Simulation summary

Calculations on NbCrCSi in R3m, rhombohedral (under an applied pressure of 4.5 GPa) with PBEsol yield a volume per atom of 12 A^3/atom.
With PBEsol, we obtain for PtSeTe in P3m1, trigonal (uniaxially strained by +2.4% along [11-20]) a volume per atom of 22 A^3/atom.
With GFN1-xTB (tight binding), we obtain for Pb2SeTe in P4/mmm, tetragonal (uniaxially strained by +1.5% along [110]) a volume per atom of 29 A^3/atom.
With MACE-MPA-0 (machine-learned potential), we obtain for GaCuS2 in P3m1, trigonal a volume per atom of 19 A^3/atom. When GaCuS2 (I-42d) is measured, the volume is 18.75 Å³/atom (diffraction).
Calculations on Si5GeN8 in Cc (+1% biaxial strain in the (001) plane) with GFN1-xTB (tight binding) yield a volume per atom of 12 A^3/atom.
Calculations on beta-Y2Si2O7 in C2/m (+1% uniaxial strain along [001]) with PBEsol yield a volume per atom of 13 A^3/atom. In the lab, unstrained Y2Si2O7 (C2/m) shows a volume of 12.92 Å³/atom (280 K, diffraction).
With TPSS, we obtain for CuPt-ordered GaInP2 a volume per atom of 23 A^3/atom.
With rSCAN, we obtain for SiSn in Fmmm (-2.4% biaxial strain in the (010) plane) a volume per atom of 28 A^3/atom.
Calculations on chalcostibite-type CuSbSe2 with PET-OMAD-S (machine-learned potential) yield a volume per atom of 23 A^3/atom.
Calculations on TaCrBa4O8 in Cmmm, orthorhombic with PBE+U yield a volume per atom of 16 A^3/atom.
With r2SCAN, we obtain for KOsCa2O6 in Fm-3m a volume per atom of 15 A^3/atom.
With MACE-MPA-0 (machine-learned potential), we obtain for 24R-SiC in R3m (+2.4% biaxial strain in the (0001) plane) a volume per atom of 11 A^3/atom. Measurements on unstrained SiC (24-layer polytype, R3m) find a volume of 10.37 Å³/atom (diffraction).
Calculations on CuPt in Cmmm, orthorhombic (under an applied pressure of 12 GPa) with MEAM (force field) yield a volume per atom of 13 A^3/atom.
Calculations on GeSi3C6 in Cm, monoclinic (under biaxial strain of +1% in the (001) plane) with MACE-MPA-0 (machine-learned potential) (remark: doubtful: this method may have relaxed the cell to another structure than the given one) yield a volume per atom of 10 A^3/atom.
With PBE, we obtain for GaAuNi2Sr in P4/nmm, tetragonal a volume per atom of 19 A^3/atom.
Calculations on VAlC2 in P3m1, trigonal with PBEsol yield a volume per atom of 10 A^3/atom.